Simulation summary

- ordered Hf$_{0.25}$Zr$_{0.25}$Ti$_{0.5}$O$_2$ [C222, orthorhombic]: hybrid DFT (HSE06) (remark: doubtful: it includes the strain energy of another functional's geometry) enthalpy of mixing ΔH$_{mix}$ from the C222 end members HfTi$_3$O$_8$ and HfZr$_3$O$_8$ 19.01 meV/atom
- LiBC5 [Amm2], Ni substituting for Li, 16.7% Ni: DFT (PBE) lattice parameter along the a axis 3.794 Å, lattice constant b 7.634 Å, cell length c 4.434 Å, ⟨d⟩ from the doped site to its 12 NNs 2.393 Å, ΔV$_{atom}$/V$_{atom}$ -1.556 %
- ordered Ba$_{0.5}$Sr$_{0.5}$Zr$_{0.5}$Ti$_{0.5}$O$_3$ [F$\bar{4}$3m, cubic]: DFT (LDA) G$_{VRH}$ 106.7 GPa, isotropic Young's modulus in the Voigt–Reuss–Hill (VRH) scheme 268.8 GPa, frequency of the highest optical mode at Γ in the computed cell 828.9 1/cm, Voigt-Reuss-Hill Poisson ratio ν$_{VRH}$ 0.259, aggregate compressional wave velocity V$_P$ 7.466 km/s, v$_t$ (polycrystal) 4.256 km/s
- (11-20) VGaC2 surface [No. 156], 8.4 Å film: SevenNet-l3i5 (machine-learned potential) surface energy 1.12 J m⁻²
- rhombohedral moly disulfide, ultrathin sheet, layer count 1: rSCAN ionization potential (IP) 6.20 eV [observed: MoS2 (2H monolayer, P63/mmc): ionisation energy = 6.02 eV (monolayer, UPS)]
- In4GaAs5 [Imm2]: SevenNet-0 (machine-learned potential) compression modulus 43 GPa
- zinc-blende indium monophosphide, (110) face, film thickness 10.4 Å: PBE+D3(BJ) ionization potential (IP) 5.02 eV [observed: ionisation energy = 5.69 eV (zincblende, (110) face, 300 K, photoemission)]
- gamma-In2S3 [P-3m1], sheet, 1 layer: PBE+D3(BJ) conduction band minimum below the vacuum level 5.78 eV
- rock-salt magnesium selenide, (110) face, film thickness 7.8 Å: DFT (PBE) ⟨d$_{NN}$⟩ 2.585 Å, extent of the slab's atomic coordinates along the surface normal 6.175 Å, shortest interatomic distance 2.559 Å
- Ta2O5 [Pmmn], (010) surface, 13.1 Å film: DFT (PBE) surface energy 0.60 J m⁻²
- diamond-cubic germanium [Fd$\bar{3}$m, cubic], (111) face, film thickness: 13.3 Å, termination: H: DFT (PBE) surface formation energy with respect to the bulk and H$_2$ molecules 0.276 J m⁻²
- Ge$_5$Si [R3, rhombohedral], As substituting for Si (site 2 of 2), 1 of 4 replaced: DFT (PBE) substitution energy 0.20 eV